DFT results

Calculations on Hf1 O3 Pb1 (Pbam) with optB88-vdW yield a volume of 14.2 Å³/atom. As measured, Hf1 O3 Pb1 (Pbam) has a volume of 14.12 Å³/atom (diffraction). With MS2, we obtain for Nb1 Se3 (P21/m) an energy of formation of -0.73 eV/atom.